Computed values

compound & symmetry & system & theory & volume [Å³/atom] & lab value \\
\hline
TiCl$_4$ & P2/c & - & PET-MAD-S 1.6+D3(BJ) (machine-learned potential) & 25 & TiCl4 (P21/c): volume = 29.62 Å³/atom (150 K, diffraction) \\
Au$_4$InSb & R3 & - & r²SCAN & 20 & - \\
CdHgSe$_2$ & Pmn2$_1$ & - & Stillinger-Weber (force field) & 28 & - \\
Pb$_2$ZrTiO$_6$ & Pmm2 & (001)-plane biaxial strain: -0.5% & r²SCAN & 14 & - \\
rock-salt LiF & - & - & PET-OMAD-S (machine-learned potential) & 8 & volume = 8.17 Å³/atom (diffraction) \\
Ga$_5$AlP$_6$ & P3m1 & - & SevenNet-0+D3(BJ) (machine-learned potential) & 20 & - \\
Pd$_8$In$_3$Bi & P$\bar{6}$m2 & - & MACE-MPA-0 (machine-learned potential) & 18 & - \\
PbGe$_3$Se$_4$ & Pm & (001)-plane biaxial strain: +3% & rev-vdW-DF2 & 26 & - \\
HfTiSe2Te2 & P3m1 & -0.5% biaxial strain in the (0001) plane & r2SCAN+D3(BJ) & 26 & - \\
MoPtTe$_4$ & P$\bar{6}$m2 & - & rVV10 & 27 & - \\
HoCo₉Si₂ & I4₁/amd, No. 141 & - & GGA-PBE & 12 & - \\
CuSc$_{2}$SiN$_{4}$ & P$\bar{6}$m2 & - & SevenNet-l3i5 (machine-learned potential) & 11 & - \\
ZrTi$_7$N$_8$ & C2/m & (001)-plane biaxial strain: +1% & GGA-PBEsol & 10 & - \\
SnSiGe$_2$ & P3m1 & - & PET-OMat-S (machine-learned potential) & 26 & - \\
BaFe2PAs & I4mm & - & MACE-MPA-0 (machine-learned potential) & 19 & - \\
Na$_2$LaNdO$_4$ & I$\bar{4}$m2 & [110] axis strained uniaxially by +1% & MACE-MPA-0 (machine-learned potential) & 16 & - \\
SrTi$_2$PbO$_6$ & P4/mmm & at p = 2 GPa & r²SCAN & 12 & - \\
WMoO6 & Imma & +0.5% biaxial strain in the (100) plane & GGA-PBEsol & 14 & - \\
InF3 & R-3c & at 4 GPa & LDA & 12 & InF3 (R-3c) at ambient pressure: volume = 15.19 Å³/atom (diffraction) \\
BaNCSCl & P2$_1$/m & [010] axis strained uniaxially by +3% & GGA-PBE & 24 & unstrained BaNCSCl (P21/m): volume = 23.32 Å³/atom (diffraction) \\
orthorhombic tridymite (SiO$_2$) & C222$_1$ & [010] axis strained uniaxially by +1.5% & GGA-PBEsol & 16 & unstrained SiO2 (C2221): volume = 15.08 Å³/atom (diffraction) \\
MgCdZn2Te4 & Pm & - & GGA-PBE & 32 & - \\
TaNb$_2$C$_3$ & P$\bar{3}$m1 & - & MACE-MPA-0 (machine-learned potential) & 11 & - \\
Ti$_2$NbN$_3$ & P$\bar{3}$m1 & (0001)-plane biaxial strain: -1.2% & SevenNet-0 (machine-learned potential) & 10 & - \\